GFN1-xTB (tight binding) predicts that Sn2Si3 in R3m has a volume of 26 Å³ per atom. PET-OMat-S (machine-learned potential) predicts that Zr3N2 in R-3m has a volume of 15 Å³ per atom. r2SCAN predicts that IrAg2CuAl4 in P3m1 has a volume of 16 Å³ per atom. PET-MAD-S 1.6 (machine-learned potential) predicts that ScGaO3 in R32 has a volume of 11 Å³ per atom. MACE-MPA-0 (machine-learned potential) gives La3Y3In3Mg2Al in Imm2 a volume of 28 Å³ per atom. Stillinger-Weber (force field) gives Cd6Se3TeS2 in P31m a volume of 28 Å³ per atom. LDA gives Ta2Se3 in P21/m a volume of 19 Å³ per atom. HSE06 predicts that Mo2Ag2Cu in I4mm (under 8 GPa pressure) has a volume of 15 Å³ per atom. PBEsol+D3(BJ) predicts that K2ZnCdSTe2 in Cm has a volume of 28 Å³ per atom. LDA predicts that Ge4STe3 in R-3m has a volume of 24 Å³ per atom. optPBE-vdW gives AgIn2PSe2 in I-4m2 (-1% (001) biaxial strain) a volume of 28 Å³ per atom. r2SCAN predicts that NbO in Pm-3m has a volume of 13 Å³ per atom. As measured, NbO (Pm-3m) has a volume of 12.44 Å³/atom (diffraction).